DFT results

Q: What does PET-MAD-S 1.6 (machine-learned potential) give for hexagonal-diamond Ge (space group P63/mmc) (+1.2% shear strain between [11-20] and [0001]) (remark: without LO-TO splitting)?
A: The maximum zone-center phonon frequency (no LO-TO splitting) is 290 cm-1.
Experiment gives unstrained Ge (4-layer polytype, P63/mmc) a highest zone-centre phonon of 299 cm⁻¹ (powder, Raman).

Task: estimate the r²SCAN+rVV10 result for thortveitite-type In2Ge2O7 (space group C2/m) (+1% uniaxial strain along [001]) (remark: without LO-TO splitting).
Answer: maximum zone-center phonon frequency (no LO-TO splitting) 1021 cm-1